Simulation summary

double perovskite cesium sodium indium chloride / PBE0@PBE / theoretical smallest valence-to-conduction band gap at the same k-point 5.083 eV; vs measured: optical gap 4.9 eV (powder, UV-vis absorption)
GaCe3 [Pm-3m], at a pressure of 1 GPa / PBE+SOC / average DOS within approximately ±0.2 eV of the Fermi level 2.804 states/eV per atom / mean carrier speed at the Fermi energy 1.436 10⁵ m/s
ordered CdSe0.2Te0.8 [R3m], -1.6% (0001) biaxial strain / bond-order (force field) / volume per atom 32.0 Å3/atom
MoTiN2 [P4/mmm] / revTPSS (remark: doubtful: it includes the strain energy of another functional's geometry) / E_f -0.94 eV/atom
ordered Cs0.25Li0.75FeF3 [Pm] / PBE+U / lattice parameter a 5.587 Å / b lattice parameter 8.174 Å / unit-cell parameter c 5.589 Å / lattice angle β of the conventional cell 90.70 °
BiSbSe2Te, nanosheet / DFT (PBEsol) / lattice parameter a 4.127 Å / b lattice parameter 7.165 Å / nearest-neighbor distance averaged over all atoms 2.862 Å / thickness between the outermost atoms 7.216 Å
ordered Ta0.2Nb0.8C [R-3m] / DFT (PBE) / volume per atom 11.3 Å3/atom
L12 scandium trialuminide [Pm-3m] / DFT (PBE) / compression modulus 86 GPa; vs measured: bulk modulus 91.5 GPa (L12 ordered cubic, 298 K)
spinel tritin tetranitride [Fd-3m] / r2SCAN meta-GGA (remark: doubtful: it includes the strain energy of another functional's geometry) / E_f 0.00 eV/atom
ordered Sn0.5Ge0.5 [I2_12_12_1], -2.4% biaxial strain in (001), no Poisson relaxation / DFT (PBEsol) / nearest-neighbor distance averaged over all atoms 2.535 Å / shortest Sn–X distance (X in the first shell) 2.589 Å / maximum distance from Sn to its first-shell neighbors 2.745 Å
ordered Ge2.5Si0.5N4 [F-43m], +3% [111] uniaxial strain / DFT (PBEsol) / volume per atom 9.9 Å3/atom
Al2AsSb [P-4m2], -3% uniaxial strain along [100] / DFT (PBEsol) / unit-cell parameter c 6.003 Å / theoretical density 4.076 g/cm³ / nearest-neighbor distance averaged over all atoms 2.515 Å / shortest Al–X distance (X in the first shell) 2.476 Å / maximum distance from Al to its first-shell neighbors 2.625 Å / mean transverse strain ε_trans 0.763 %
MoTiSe2Te2 [Pm], at a pressure of 0.5 GPa / r²SCAN+rVV10 / average DOS within approximately ±0.4 eV of the Fermi level 0.583 states/eV per atom
TiSiO4 (titanium orthosilicate) [Cmmm], at a pressure of 5 GPa / GLLB-SC / hole effective mass mh* harmonically averaged over directions 2.172 m_0
w-indium mononitride / PBEsol0 / theoretical smallest valence-to-conduction band gap at the same k-point 1.170 eV; vs measured: band gap 0.7 eV (wurtzite, 298 K, approximate)
SiSn [Cm], +1.5% uniaxial strain along [010] / DFT (PBE) / average DOS within approximately ±0.2 eV of the Fermi level 0.069 states/eV per atom / strain energy per atom 1.589 meV atom⁻¹ / uniaxial stress (tension positive) 1.316 GPa
SnRuSr2O6 [C2/m], sheared by +3% between the [010] and [001] axes / DFT-LDA / magnetization M 0.20 μ_B/atom
ordered Ge0.7Si0.3 [R3m], -3% (0001) biaxial strain / PET-MAD-S 1.6 (machine-learned potential) / strain energy per atom 21.84 meV atom⁻¹ / average in-plane stress (tensile positive) -5.604 GPa
Mn2CrBa3O9 [R3m] / PBE+U / magnetization M 0.13 μ_B/atom
MoW2O9 [P-3m1], +0.8% [0001] uniaxial strain / HSE06@PBE / theoretical smallest valence-to-conduction band gap at the same k-point 2.147 eV
TiSrI2 [P-3m1] / DFT (PBEsol) / volume per atom 27.5 Å3/atom
Pd3Fe [Pm-3m], in the FeCo3 lattice / DFT (PBE) / stiffness matrix element C12 524.7 GPa / stiffness matrix element C44 260.2 GPa / maximum local spin moment 2.876 Bohr magnetons / VRH Poisson's ratio 0.368 / longitudinal wave velocity of the polycrystalline aggregate 7.603 km s⁻¹ / transverse sound velocity vt of the polycrystalline aggregate 3.476 km s⁻¹; vs measured: unstrained Pd3Fe (AuCu3 type, Pm-3m): ordered moment 2.73 μB (for Fe, literature value, atomic order possibly incomplete)
MoSeTe [P-6m2], +2% biaxial strain in the (0001) plane, other dimensions held / HSE06@PBE / theoretical smallest valence-to-conduction band gap at the same k-point 0.930 eV
PtCdPb [P4/nmm] / DFT (PBE) / volume per atom 24.4 Å3/atom
GdYN2 [P-6m2], at 15 GPa / revPBE / magnetization M 1.75 μ_B/atom
TaK3O8 [I-42m], +0.75% (001) biaxial strain / WC / me* 1.50 m_0
IrMo2Al [P4/mmm] / PET-OMat-S (machine-learned potential) / compression modulus 227 GPa
Co3NiSiGe [Pm] / DFT (PBE) / average DOS within approximately ±0.4 eV of the Fermi level 0.851 states/eV per atom / spin polarization P close to the Fermi level -26.85 % / maximum local spin moment 0.774 Bohr magnetons
Al4NiAg2Ir [Pmm2] / r2SCAN meta-GGA (remark: doubtful: it includes the strain energy of another functional's geometry) / E_f -0.42 eV/atom
ZrO2 (zirconium(IV) oxide) [Pbcn] / PET-OMat-S (machine-learned potential) / volume per atom 12.7 Å3/atom; vs measured: ZrO2 (P21/c): volume 11.70 Å³/atom (diffraction)
B11 CuTi, +1.5% [110] uniaxial strain / r2SCAN meta-GGA / lattice parameter a 3.128 Å / unit-cell parameter c 5.826 Å / theoretical density 6.493 g/cm³ / nearest-neighbor distance averaged over all atoms 2.578 Å / shortest Ti–X distance (X in the first shell) 2.617 Å / mean transverse strain ε_trans -0.396 %; vs measured: unstrained CuTi (B11, P4/nmm): a = 3.12, c = 5.92 Å; unstrained CuTi (amorphous): density 6.25 g/cm³
Co3Ru5MoNb3 [Pmm2], +1% [001] uniaxial strain / DFT (PBE) / theoretical band-gap energy 0.00 eV